Calculations on Zn on the Ga site in PtHg2GaPb2 (R-3m) (1 in every 4 substituted) with DFT (r2SCAN) (remark: doubtful: it includes the strain energy of another functional's geometry) yield a ΔE_sub of -0.02 eV.

With DFT-PBEsol, we obtain for W on the Nb site in Li2TaNbO6 (R3) (1 in every 4 substituted) a unit-cell edge length a of 5.144 Å, a cell parameter along the c axis of 13.76 Å, a mean distance between the dopant and its 6 nearest neighbours of 1.944 Å and a volume change per atom of -0.048 %.

With hybrid DFT (HSE06), we obtain for Nb on the Hf site in a sheet of hafnium chloronitride (1 in every 8 substituted) (remark: doubtful) a total spin moment ms of the cell of 0.500 μ_B and a highest spin moment of any atom of 0.167 μ_B.

With DFT (r2SCAN), we obtain for neutral H at an interstitial site in rock-salt europous oxide (oxygen-rich, 32 atoms/cell) (remark: doubtful: it includes the strain energy of another functional's geometry) an E_f of 0.37 eV.

Calculations on PdNiGaAs (Pmn21) with DFT (r2SCAN) yield a unit-cell edge length a of 3.479 Å, a lattice parameter b of 5.653 Å, a cell parameter along the c axis of 6.062 Å, a ρ of 8.628 g/cm3, an average nearest-neighbor distance ⟨dNN⟩ of 2.399 Å and a minimum nearest-neighbour distance of 2.383 Å.

Calculations on NbW3Si3Ge (Pmm2) with PET-MAD-S 1.6 (machine-learned potential) yield a volume per atom of 15.0 A^3/atom.

Calculations on the NiZnInSb(11-20) surface (P3m1) (slab thickness = 6.4 Å) with DFT-PBE yield an average nearest-neighbor distance ⟨dNN⟩ of 2.551 Å, a film thickness (nucleus to nucleus) of 4.561 Å and a minimum nearest-neighbour distance of 2.457 Å.

Calculations on AlGa2PAs2 (P1) with PET-MAD-S 1.6 (machine-learned potential) yield an arithmetic mean of the Voigt and Reuss shear moduli of 42.50 GPa, a VRH-averaged elastic modulus E of 106.0 GPa, a maximum phonon frequency at Γ (simulation cell) of 411.2 cm⁻¹, an E_mix (ref. Ga3PAs2 and Al3PAs2, both P3m1) of 1.833 meV atom⁻¹, a Poisson's ratio νH in the Hill approximation of 0.248 and an empirically predicted hardness HV of 6.418 GPa.

Calculations on the TlSe-type indium(II) telluride(101) surface (slab thickness = 11.1 Å) with DFT-PBE yield an electron affinity (EA) of 4.17 eV.

Calculations on TiVO4 (Pmn2_1) with MACE-MPA-0 (machine-learned potential) yield a volume per atom of 17.0 A^3/atom.

Calculations on the CuGaSTe(11-20) surface (R3m) (slab thickness = 7.9 Å) with PBE+D3(BJ) yield a theoretical VBM–CBM gap of 0.73 eV.

With DFT-PBEsol, we obtain for Si3Ge2Sn (Cm) a volume per atom of 23.0 A^3/atom.

Calculations on Bi on the Si site (site 4 of 5) in Si5C3 (Pm) (1 in every 20 substituted) with WC yield a DOS within ~0.4 eV of EF of 0.179 states/eV per atom.

With DFT (LDA), we obtain for neutral interstitial Si in ordered Ge0.25Si0.75 (Amm2) (32-atom supercell at +0.75% equibiaxial strain parallel to (11-20), Ge-rich growth conditions) (remark: doubtful: it includes the strain energy of another functional's geometry) an E_f of 2.80 eV.

Calculations on TaVO5 (P2_1/m) with hybrid DFT (HSE06) yield a theoretical direct gap Eg,dir of 3.267 eV.

Calculations on neutral H at an interstitial site in NbWS3Se (P3m1) (24-atom simulation cell) with PBE+D3(BJ) yield a largest displacement of a host atom of 0.038 Å.

Calculations on rock-salt lead monoselenide (Fm-3m) with PET-MAD-S 1.6 (machine-learned potential) yield a volume per atom of 29.6 A^3/atom. In experiments on it, the volume is 28.45 Å³/atom (120 K, diffraction).

With DFT-PBEsol, we obtain for a sheet of HfS2 a theoretical VBM–CBM gap of 1.01 eV.

With DFT-PBEsol, we obtain for the (001) surface of C54 TiSi2 (Fddd) (10.6 Å film) a DOS within ~0.2 eV of EF of 0.558 states/eV per atom.

With DFT-PBEsol, we obtain for Co2ZrSi2 (I4/mmm) a DOS within ~0.4 eV of EF of 0.569 states/eV per atom.

Calculations on the neutral Ga vacancy (site 3 of 3) in Ga5BAs6 (Pmm2) (24-atom simulation cell) with DFT-PBEsol yield an average nearest-neighbor outward relaxation at the defect site of -0.317 Å and a largest displacement of a host atom of 0.326 Å.

With DFT-PBEsol, we obtain for the BeFeNiSi(110) surface (F-43m) (slab thickness = 3.8 Å) (remark: doubtful) a DOS within ~0.2 eV of EF of 0.967 states/eV per atom.

Calculations on the (11-20) surface of Ga2GeTe (R3m) (8.3 Å film) with DFT (LDA) yield an ionisation energy of 4.85 eV.

Calculations on rock-salt tantalum(IV) carbide (Fm-3m) with DFT-PBEsol (remark: doubtful) yield a DOS within ~0.4 eV of EF of 0.304 states/eV per atom.